* BaHgBiH [P4/nmm]: DFT-PBEsol lowest Γ-point phonon frequency excluding acoustic modes (imaginary reported as negative) 28.96 cm^-1
* ordered AlAs0.25Sb0.75 [P-4m2], -2% strain applied along the [100] axis: TPSS E_strain 3.077 meV atom⁻¹, uniaxial stress (tension positive) -1.751 GPa
* CaYSe2 [P4/mmm]: DFT (LDA) lowest Γ-point phonon frequency excluding acoustic modes (imaginary reported as negative) 88.13 cm^-1
* La2Ru4ZnSi3 [P-4m2]: PET-OMat-S (machine-learned potential) (remark: without LO-TO splitting) top zone-centre optical mode 355 cm^-1
* Ca2IrPtN2 [Pmmm]: DFT (r2SCAN) average DOS within approximately ±0.2 eV of the Fermi level 0.273 states/eV per atom, directionally averaged bare plasma frequency 5.469 eV, ρ × λ (directional average) 14.13 10⁻¹⁶ Ω m²
* Sb2S2Se [R-3m], at 3 GPa: r2SCAN+D3(BJ) volume strain εV -6.497 %
* Y2Cu2Sn [P2/m]: HISS calculated band gap Eg 0.0 eV
* Ga2AsBi [I-42d], at the lattice parameters of Al2AsBi: DFT (r2SCAN) (remark: without LO-TO splitting) top zone-centre optical mode 244 cm^-1
* NiCN2 [R-3m], biaxially strained by -3% in the (0001) plane: hybrid DFT (HSE06) volume 10 Å3/atom; vs experiment: unstrained NiCN2 (P63/mmc): volume = 9.98 Å³/atom (293 K, diffraction)
* Sn4CdSTe4 [R3m]: PET-OMat-S (machine-learned potential) lowest Γ-point phonon frequency excluding acoustic modes (imaginary reported as negative) -27.00 cm^-1
* LiGaO2 [I-42d]: HSE06+BSE RI at 589 nm (incl. excitons) 1.878; vs experiment: LiGaO2 (Pna21): refractive index = 1.7351 (single crystal, at 580 nm, least principal value)
* AgInSn [P42/mmc]: PET-MAD-S 1.6 (machine-learned potential) K0 58 GPa